{"compound": "orthorhombic Mg₂Zn₃O₅", "space_group": "#44", "system": "-2.25% (001) biaxial strain, out-of-plane dimension fixed", "method": "r2SCAN+D3(BJ)", "remark": "doubtful", "hole mass (harmonic mean over directions) [m_e]": 0.924}
{"compound": "hexagonal BN", "space_group": "#187", "method": "rev-vdW-DF2", "theoretical band gap [eV]": 4.3, "expt.": "optical gap = 6.04 eV (deep-UV cryogenic micro-photoluminescence of the exciton)"}
{"compound": "tetragonal PbAg₂O₂", "space_group": "#141", "method": "HSE06@PBE", "theoretical band gap [eV]": 1.9}
{"compound": "Eu2ZnAl3", "space_group": "R-3m", "method": "LDA", "remark": "doubtful", "density of states within about 0.2 eV of the Fermi level [states/eV per atom]": 1.072, "spin polarisation near the Fermi level [%]": 47.38}
{"compound": "calcite-type InBO3", "space_group": "R-3c", "system": "-1% biaxial strain in the (0001) plane", "method": "HSE06@PBE", "theoretical smallest direct gap [eV]": 5.256}
{"compound": "orthorhombic SnGeO₄", "space_group": "#65", "system": "+3% axial strain in the [001] direction", "method": "WC", "remark": "doubtful: it includes the strain energy of another functional's geometry", "energy relative to the unstrained cell [meV/atom]": 13.83}
{"compound": "demicheleite-(Br) (BiSBr)", "method": "LDA", "remark": "doubtful", "hole mass (harmonic mean over directions) [m_e]": 1.134}
{"compound": "tetragonal Cs₂ZnSnI₆", "space_group": "#83", "method": "PBEsol", "theoretical band gap [eV]": 0.5}
{"compound": "tetragonal MgGaAlSe₄", "space_group": "#82", "method": "GW (G0W0 from PBE)", "theoretical smallest direct gap [eV]": 3.608}
{"compound": "defect chalcopyrite CdIn₂Se₄", "method": "PBE", "density [g/cm³]": 5.178, "mean distance to the nearest neighbour [Å]": 2.641, "lattice constant a [Å]": 5.988, "lattice constant c [Å]": 11.77, "shortest distance from In to another atom [Å]": 2.633, "expt.": "density = 5.54 g/cm³ (β), a = 5.81, c = 11.62 Å (β)"}
{"compound": "cubic YP", "space_group": "#225", "method": "PBEsol", "lattice constant a [Å]": 5.603, "density [g/cm³]": 4.527, "mean distance to the nearest neighbour [Å]": 2.801, "expt.": "a = 5.652 Å (diffraction), density = 4.32 g/cm³ (X-ray)"}
{"compound": "3C-SiC", "system": "-0.5% (111) biaxial strain", "method": "Tersoff (force field)", "remark": "without LO-TO splitting", "top optical phonon [cm⁻¹]": 1004, "expt.": "unstrained SiC (3C (zinc blende), F-43m): highest zone-centre phonon = 797.5 cm⁻¹ (292 K, FTIR reflectance)"}
{"compound": "rhombohedral Pb₄SnSe₄Te", "space_group": "#160", "system": "-1.5% (0001) biaxial strain", "method": "rev-vdW-DF2", "strain normal to the (0001) plane [%]": 1.589}
{"compound": "Ga4B2N3P3", "space_group": "P3m1", "system": "at 1.5 GPa", "method": "LDA", "density of states within about 0.4 eV of the Fermi level [states/eV per atom]": 0.146}
{"compound": "cubic YPtBi", "space_group": "#216", "method": "CHGNet 0.3.0 (machine-learned potential)", "remark": "without LO-TO splitting", "top optical phonon [cm⁻¹]": 107}
{"compound": "monoclinic ZrSi₅C₃Ge₃", "space_group": "#6", "system": "at a pressure of 16 GPa", "method": "PBEsol", "theoretical band gap [eV]": 0.0}
{"compound": "tetragonal TaSbO₅", "space_group": "#107", "system": "at a pressure of 20 GPa", "method": "GLLB-SC", "theoretical smallest direct gap [eV]": 4.066}
{"compound": "CuBr-IV", "method": "HSE06", "theoretical band gap [eV]": 1.7, "expt.": "CuBr (F-43m): band gap = 2.94 eV (298 K)"}
{"compound": "Ni", "space_group": "Fm-3m", "method": "PBE+SOC", "net moment [μB per atom]": 0.7, "expt.": "saturation moment per atom = 0.616 μB (fcc, ground state, T = 0)"}
{"compound": "Pt2Si", "space_group": "I4/mmm", "method": "vdW-DF", "density of states within about 0.2 eV of the Fermi level [states/eV per atom]": 0.257, "mean Fermi velocity [10⁵ m/s]": 10.52}
{"compound": "cubic LiCaHfNbO₆", "space_group": "#216", "method": "PBEsol", "mean electron mass [electron masses]": 0.48}
{"compound": "tetragonal MgMnSb₂", "space_group": "#129", "method": "PBE+D2", "density of states within about 0.2 eV of the Fermi level [states/eV per atom]": 0.522, "largest spin moment on one atom [μB]": 3.185}
{"compound": "GaAlAs2", "space_group": "P2/m", "method": "PBEsol", "energy of formation [eV per atom]": -0.2}
{"compound": "orthorhombic Mg₃ZnS₃Se", "space_group": "#25", "system": "-1% (001) biaxial strain", "method": "PBEsol", "energy relative to the unstrained cell [meV/atom]": 0.822, "mean in-plane stress, positive in tension [GPa]": -0.566}
{"compound": "hexagonal KCo₂Hg₉", "space_group": "#191", "method": "PBE", "density of states within about 0.4 eV of the Fermi level [states/eV per atom]": 0.727, "spin polarisation near the Fermi level [%]": -47.03, "largest spin moment on one atom [μB]": 1.311}
{"compound": "cubic perovskite LaGaO₃", "system": "at a pressure of 6 GPa", "method": "MACE-MPA-0 (machine-learned potential)", "remark": "without LO-TO splitting", "top optical phonon [cm⁻¹]": 650}
{"compound": "orthorhombic Pt₅PdGe₂Si", "space_group": "#38", "method": "PBE", "theoretical band gap [eV]": 0.0}
{"compound": "tetragonal PbCaSn₂O₆", "space_group": "#123", "method": "PBEsol", "remark": "doubtful", "hole mass (harmonic mean over directions) [m_e]": 1.492}
{"compound": "hexagonal NbWS₄", "space_group": "#187", "system": "+1.6% (0001) biaxial strain, out-of-plane dimension fixed", "method": "rev-vdW-DF2", "density of states within about 0.2 eV of the Fermi level [states/eV per atom]": 0.455, "energy relative to the unstrained cell [meV/atom]": 7.426, "mean in-plane stress, positive in tension [GPa]": 4.018}
{"compound": "monoclinic ZrTiSiGe", "space_group": "#6", "system": "at a pressure of 6 GPa", "method": "LDA", "longest distance from Si to its first shell of neighbours [Å]": 2.868, "change in volume [%]": -3.606}
{"compound": "tetragonal PdFe", "space_group": "#123", "method": "PBEsol", "density of states within about 0.2 eV of the Fermi level [states/eV per atom]": 0.905, "spin polarisation near the Fermi level [%]": -24.36, "largest spin moment on one atom [μB]": 2.794, "expt.": "PdFe (disordered fcc, Fm-3m): ordered moment = 2.85 μB (for Fe, atomically disordered, neutron diffraction)"}
{"compound": "Mn2GaAlSn2", "space_group": "P4mm", "system": "spins ferromagnetic", "method": "PBEsol", "net moment [μB per atom]": 0.7}